DFT results

r2SCAN+rVV10 gives Cl6ErMgNa (Cc) a formation energy of -2.39 eV/atom. DFT (r2SCAN) predicts that CO5Sr3 (Pnma) (no spin) has a formation energy of -2.62 eV/atom. DFT-PBEsol gives BeO4W (F-43m) a formation energy of -2.36 eV/atom. DFT (r2SCAN) predicts that Ge3Ni4Sn (Pmn2_1) has a formation energy of -0.23 eV/atom. DFT (r2SCAN) gives Rb2PtH6 (Fm-3m) a formation energy of -0.47 eV/atom. DFT (r2SCAN) gives InPd7Po2 (P4mm) a formation energy of -0.31 eV/atom. DFT (r2SCAN) gives MoO4Pb (P2_13) a formation energy of -1.95 eV/atom. When MoO4Pb (wulfenite, I41/a) is measured, the formation enthalpy is -1051.9 kJ/mol (298.15 K). DFT (r2SCAN) gives LaSeF (P63/mmc) a formation energy of -3.35 eV/atom. r2SCAN+rVV10 gives N4Si2Ti (P-3m1) a formation energy of -1.39 eV/atom. DFT (r2SCAN) predicts that TiFeSb (F-43m) has a formation energy of -0.36 eV/atom. DFT (r2SCAN) gives GaGdO3 (Pnma) a formation energy of -2.94 eV/atom. DFT (r2SCAN) predicts that CsIr2Sb2 (I4/mmm) has a formation energy of -0.40 eV/atom. DFT (r2SCAN) gives Na2CdCl4 (Pbam) a formation energy of -1.79 eV/atom. r2SCAN+rVV10 predicts that Ag2BeBr4 (Fd-3m) has a formation energy of -0.69 eV/atom. DFT (r2SCAN) predicts that K8(O2)(PO4)2 (C2/m) has a formation energy of -2.12 eV/atom. r2SCAN+rVV10 gives AsS3Tl (Immm) a formation energy of -0.19 eV/atom. r2SCAN+rVV10 gives Mo2Ga3B2 (Cmmm) a formation energy of -0.13 eV/atom. DFT (r2SCAN) predicts that HfN2S2Tb2 (P2_1/c) has a formation energy of -2.13 eV/atom. DFT-PBE predicts that AsTh (Fm-3m) has a formation energy of -1.40 eV/atom. DFT (r2SCAN) gives trirutile MgO6Sb2 a formation energy of -1.95 eV/atom. In experiments on it, the formation enthalpy is -1733 kJ/mol (at 298 K, from the Gibbs energy and entropy). DFT-PBE gives AcPt (Fm-3m) a formation energy of -1.15 eV/atom. DFT-PBEsol predicts that B4IrOs3 (Fmm2) has a formation energy of -0.23 eV/atom. DFT (r2SCAN) predicts that perovskite CaZrS3 (Pnma) has a formation energy of -2.04 eV/atom. DFT (r2SCAN) predicts that BaLaN2Ni2 (Pmn2_1) has a formation energy of -0.76 eV/atom. DFT (r2SCAN) predicts that GaNV2Zn (P3m1) has a formation energy of -0.62 eV/atom. DFT (r2SCAN) predicts that Ga5HIrTi3 (P-6) (no spin) has a formation energy of -0.44 eV/atom. DFT (r2SCAN) predicts that HeSi5V10 (I422) (no spin) has a formation energy of -0.22 eV/atom. r2SCAN+rVV10 predicts that Au2Te4W (I-42m) has a formation energy of 0.02 eV/atom. DFT (r2SCAN) predicts that CsRbBa2F6 (Cmcm) has a formation energy of -3.57 eV/atom. DFT (r2SCAN) gives Ba2O5U (Pnma) a formation energy of -3.33 eV/atom. DFT (r2SCAN) gives NaNb2Se4 (P-3m1) a formation energy of -1.11 eV/atom. DFT (r2SCAN) predicts that B2Re (P6_3/mmc) has a formation energy of -0.11 eV/atom.